r²SCAN+SOC run on MgRuRhSi (F-43m), Sn substitutional on Si, 1 out of 8 finished: density of states N(E) averaged over approximately E_F ± 0.4 eV = 0.344 states/eV per atom
HISS run on Ni3AgIn2 (P-6m2) finished: density of states N(E) averaged over approximately E_F ± 0.4 eV = 0.378 states/eV per atom
LAK run on Sr2Pt4NiGe3 (P-4m2) finished: density of states N(E) averaged over approximately E_F ± 0.4 eV = 0.685 states/eV per atom
LDA+U+SOC run on Y2Pd6In (P-3m1) finished: density of states N(E) averaged over approximately E_F ± 0.4 eV = 0.386 states/eV per atom
r2SCAN run on IrMoO5 (Amm2), Nb substituting for Mo, 1 in 4 (remark: doubtful: the average over energy may be far from the value at the Fermi level itself, and can even change the other way) finished: density of states N(E) averaged over approximately E_F ± 0.4 eV = 0.255 states/eV per atom
PBEsol run on tetragonal Ta5Si3 finished: density of states N(E) averaged over approximately E_F ± 0.4 eV = 0.376 states/eV per atom
PBEsol run on In5AlN3As3 (Cm), neutral N vacancy (site 2 of 3), 36-atom cell finished: density of states N(E) averaged over approximately E_F ± 0.4 eV = 0.133 states/eV per atom
HSE06 run on La2AgBi (P4/mmm), neutral Ag-on-La antisite, 32-atom cell finished: density of states N(E) averaged over approximately E_F ± 0.4 eV = 0.649 states/eV per atom
v2-sregTM run on fct CoPt finished: density of states N(E) averaged over approximately E_F ± 0.4 eV = 0.936 states/eV per atom, spin polarisation near the Fermi level = -57.19 %, maximum site-projected spin moment = 1.993 μ_B [observed: ordered moment = 1.7 μB (for Co, on a powder)]
r2SCAN run on Ca2CuGa3Al4 (C222) finished: density of states N(E) averaged over approximately E_F ± 0.4 eV = 0.249 states/eV per atom
HSE06 run on Y2PtZn5 (P21/m), neutral Zn-on-Pt antisite, 32-atom cell finished: density of states N(E) averaged over approximately E_F ± 0.4 eV = 0.415 states/eV per atom
r2SCAN run on Mo2Rh3Co3 (P-6m2) finished: density of states N(E) averaged over approximately E_F ± 0.4 eV = 0.678 states/eV per atom, spin polarisation near the Fermi level = -2.05 %, maximum site-projected spin moment = 1.453 μ_B
PBEsol run on LaPt2Zn4 (P42/mnm), neutral interstitial Ar, 28-atom host supercell finished: density of states N(E) averaged over approximately E_F ± 0.4 eV = 0.349 states/eV per atom
MS0 run on Cu4GaGe (C2/m) finished: density of states N(E) averaged over approximately E_F ± 0.4 eV = 0.221 states/eV per atom
r2SCAN run on Nb2CuAl3 (P63/mmc), Pd substituting for Cu, 16.7% Pd finished: density of states N(E) averaged over approximately E_F ± 0.4 eV = 0.333 states/eV per atom
optPBE-vdW run on hcp Al, substitutional Li atom, 2.78% Li doping (remark: doubtful) finished: density of states N(E) averaged over approximately E_F ± 0.4 eV = 0.388 states/eV per atom
r²SCAN+SOC run on Hf3P (Cmcm) finished: density of states N(E) averaged over approximately E_F ± 0.4 eV = 0.586 states/eV per atom
r²SCAN+rVV10 run on TaIrCo6 (P4/mmm), neutral Ir-on-Ta antisite defect, 32-atom host supercell finished: density of states N(E) averaged over approximately E_F ± 0.4 eV = 0.920 states/eV per atom, spin polarisation near the Fermi level = -47.41 %, net μ_spin per cell = 41.67 μ_B, maximum site-projected spin moment = 1.946 μ_B
r2SCAN run on ordered Hf0.75Ti0.25N (Cmmm) finished: density of states N(E) averaged over approximately E_F ± 0.4 eV = 0.362 states/eV per atom
r²SCAN+D3(BJ)+SOC run on MgWPt2 (P4/mmm), neutral Pt-site vacancy, 32-atom host supercell finished: density of states N(E) averaged over approximately E_F ± 0.4 eV = 0.451 states/eV per atom
TM run on Ti8N4O (P-4m2), neutral N-site vacancy (site 3 of 3), 26-atom host supercell finished: density of states N(E) averaged over approximately E_F ± 0.4 eV = 0.631 states/eV per atom
PBEsol run on ordered AlAs0.5Sb0.5 (R-3m), Bi substitutional on Sb, 1 out of 13 finished: density of states N(E) averaged over approximately E_F ± 0.4 eV = 0.348 states/eV per atom
PBEsol run on Fe11Co (P-6m2), Ga substitutional on Fe (site 1 of 6), 2.27% Ga doping (remark: doubtful: the cells may be in different spin or electronic states, so their differences needn't come from the stated change) finished: density of states N(E) averaged over approximately E_F ± 0.4 eV = 1.213 states/eV per atom, spin polarisation near the Fermi level = 3.97 %, net μ_spin per cell = 9.201 μ_B, maximum site-projected spin moment = 1.486 μ_B
PBEsol run on ordered Ba0.5Sr0.125Ca0.375 (P4/mmm), neutral Ba-site vacancy, 32-atom host supercell finished: density of states N(E) averaged over approximately E_F ± 0.4 eV = 1.563 states/eV per atom
r2SCAN run on TiFeO4 (I-4m2), Ru substitutional on Fe, 1 out of 5 (remark: doubtful) finished: density of states N(E) averaged over approximately E_F ± 0.4 eV = 0.117 states/eV per atom, spin polarisation near the Fermi level = 74.35 %, net μ_spin per cell = 14 μ_B, maximum site-projected spin moment = 3.474 μ_B
PBEsol run on NiAs-type ScTe (P63/mmc), Mg substitutional on Sc, 12.5% Mg doping finished: density of states N(E) averaged over approximately E_F ± 0.4 eV = 0.701 states/eV per atom
PBEsol run on Heusler GdPd2In finished: density of states N(E) averaged over approximately E_F ± 0.4 eV = 0.594 states/eV per atom, spin polarisation near the Fermi level = -4.01 %, maximum site-projected spin moment = 6.995 μ_B
r2SCAN run on Ag3Cu4 (R3) finished: density of states N(E) averaged over approximately E_F ± 0.4 eV = 0.271 states/eV per atom
HISS+SOC run on TaCoNiSi3 (R3m), As substituting for Si (next to 3 Co and 1 Ni), 1 in 12 finished: density of states N(E) averaged over approximately E_F ± 0.4 eV = 0.250 states/eV per atom
rVV10 run on NbSnPtS6 (P3m1) finished: density of states N(E) averaged over approximately E_F ± 0.4 eV = 0.255 states/eV per atom
PBEsol run on RhPd8 (I4/mmm), neutral Pd vacancy (next to 11 Pd and 1 Rh), 27-atom cell finished: density of states N(E) averaged over approximately E_F ± 0.4 eV = 1.719 states/eV per atom
HSE06 run on C15 NbCo2 (Fd-3m), Zr substituting for Co, 25% Zr finished: density of states N(E) averaged over approximately E_F ± 0.4 eV = 0.616 states/eV per atom